Calculated properties

compound & space group & system & functional & result & experimental value \\
\hline
L21 HfCu$_2$Al & - & - & LDA & second-order elastic constant C$_{44}$ 78.50 GPa; ν$_{VRH}$ 0.340; longitudinal sound speed in the polycrystalline material 4.905 km s⁻¹; transverse acoustic velocity v$_T$ in polycrystalline form 2.417 km s⁻¹; Debye temperature from elastic wave velocities 334.9 K & - \\
wurtzite CdS & - & at 3 GPa & PET-OMAD-S (machine-learned potential) & second-order elastic constant C$_{44}$ 12.12 GPa; ν$_{VRH}$ 0.411; longitudinal sound speed in the polycrystalline material 4.263 km s⁻¹; transverse acoustic velocity v$_T$ in polycrystalline form 1.660 km s⁻¹; Debye temperature from elastic wave velocities 195.1 K & CdS (P63mc) at ambient pressure: Poisson's ratio = 0.38, transverse speed of sound = 1.8 km/s (300 K), Debye temperature = 215 K (from elastic constants, low-temperature limit, T = 0); CdS (hexagonal, P63mc) at ambient pressure: C44 = 15.04 GPa (single crystal, constant electric field); CdS (hexagonal, point group 6mm, P63mc) at ambient pressure: longitudinal speed of sound = 4500 m/s, or 4.5 km/s (single crystal, extensional mode) \\
B32 LiCd & - & - & GGA-PBEsol & second-order elastic constant C$_{44}$ 36.50 GPa; ν$_{VRH}$ 0.310 & - \\
ordered Hg$_{0.5}$Zn$_{0.5}$S$_{0.5}$Se$_{0.5}$ & R3m & - & Stillinger-Weber (force field) & second-order elastic constant C$_{44}$ 25.20 GPa; ν$_{VRH}$ 0.334; longitudinal sound speed in the polycrystalline material 3.942 km s⁻¹; transverse acoustic velocity v$_T$ in polycrystalline form 1.966 km s⁻¹; Debye temperature from elastic wave velocities 228.4 K & - \\
xenotime-type LuPO$_4$ & - & at 12 GPa & PET-OMAD-S (machine-learned potential) & second-order elastic constant C$_{44}$ 69.23 GPa; ν$_{VRH}$ 0.320; longitudinal sound speed in the polycrystalline material 7.110 km s⁻¹; transverse acoustic velocity v$_T$ in polycrystalline form 3.662 km s⁻¹; Debye temperature from elastic wave velocities 552.5 K & LuPO4 (I41/amd) at ambient pressure: C44 = 84.6 GPa (Brillouin scattering), Poisson's ratio = 0.31 (Hill average of elastic constants measured by Brillouin scattering), longitudinal speed of sound = 6.4 km/s (as a Hill average, from the elastic constants), transverse speed of sound = 3.351 km/s (single crystal, Hill average of earlier measured single-crystal elastic constants), Debye temperature = 495.1 K (single crystal, from elastic constants) \\
TaSiC$_2$ & P-4m2 & - & PET-OMAD-S (machine-learned potential) & second-order elastic constant C$_{44}$ 75.08 GPa; ν$_{VRH}$ 0.329; longitudinal sound speed in the polycrystalline material 6.302 km s⁻¹; transverse acoustic velocity v$_T$ in polycrystalline form 3.181 km s⁻¹; Debye temperature from elastic wave velocities 461.5 K & - \\
fluorite-type ScH2 & Fm-3m & - & GGA-PBE & second-order elastic constant C$_{44}$ 81.11 GPa; ν$_{VRH}$ 0.227; longitudinal sound speed in the polycrystalline material 8.217 km s⁻¹; transverse acoustic velocity v$_T$ in polycrystalline form 4.886 km s⁻¹; Debye temperature from elastic wave velocities 774.4 K & - \\
HfAu2In & Fm-3m & - & GGA-PBEsol & second-order elastic constant C$_{44}$ 62.22 GPa; ν$_{VRH}$ 0.404 & - \\
NbZrN$_2$ & P4/nmm & - & SevenNet-0 (machine-learned potential) & second-order elastic constant C$_{44}$ 43.76 GPa; ν$_{VRH}$ 0.376; longitudinal sound speed in the polycrystalline material 7.042 km s⁻¹; transverse acoustic velocity v$_T$ in polycrystalline form 3.138 km s⁻¹; Debye temperature from elastic wave velocities 460.9 K & - \\
ordered Si$_{0.5}$Ge$_{0.25}$Sn$_{0.25}$ & P-4m2 & -0.5% biaxial strain in the (001) plane & GGA-PBEsol & second-order elastic constant C$_{44}$ 55.84 GPa; strain energy E$_s$ 0.468 meV per atom; mean in-plane normal stress in the tension-positive convention -0.638 GPa; ν$_{VRH}$ 0.236; longitudinal sound speed in the polycrystalline material 5.553 km s⁻¹; transverse acoustic velocity v$_T$ in polycrystalline form 3.264 km s⁻¹ & - \\
TiAgAl2 & I-4m2 & - & SevenNet-0 (machine-learned potential) & second-order elastic constant C$_{44}$ 24.03 GPa; ν$_{VRH}$ 0.414; longitudinal sound speed in the polycrystalline material 4.619 km s⁻¹; transverse acoustic velocity v$_T$ in polycrystalline form 1.767 km s⁻¹; Debye temperature from elastic wave velocities 234.5 K & - \\
TiRuAgAl & I-4m2 & - & PET-OMat-S (machine-learned potential) & second-order elastic constant C$_{44}$ 58.55 GPa; ν$_{VRH}$ 0.412 & - \\
AgAlTe2 & I-42d & - & PET-OMAD-S (machine-learned potential) & second-order elastic constant C$_{44}$ 22.32 GPa; ν$_{VRH}$ 0.345; longitudinal sound speed in the polycrystalline material 3.583 km s⁻¹; transverse acoustic velocity v$_T$ in polycrystalline form 1.741 km s⁻¹; Debye temperature from elastic wave velocities 187.4 K & - \\
TiCuAl & P3m1 & - & EAM (force field) & second-order elastic constant C$_{44}$ 28.69 GPa; ν$_{VRH}$ 0.336; longitudinal sound speed in the polycrystalline material 5.229 km s⁻¹; transverse acoustic velocity v$_T$ in polycrystalline form 2.600 km s⁻¹; Debye temperature from elastic wave velocities 346.7 K & - \\
half-Heusler TiPdGe & - & - & optB88-vdW & second-order elastic constant C$_{44}$ 66.46 GPa; ν$_{VRH}$ 0.341; longitudinal sound speed in the polycrystalline material 5.231 km s⁻¹; transverse acoustic velocity v$_T$ in polycrystalline form 2.570 km s⁻¹; Debye temperature from elastic wave velocities 329.0 K & - \\
YTaO$_4$ & I4$_1$/amd & - & PET-OMAD-S (machine-learned potential) & second-order elastic constant C$_{44}$ 28.67 GPa; ν$_{VRH}$ 0.360; longitudinal sound speed in the polycrystalline material 5.447 km s⁻¹; transverse acoustic velocity v$_T$ in polycrystalline form 2.550 km s⁻¹; Debye temperature from elastic wave velocities 350.9 K & - \\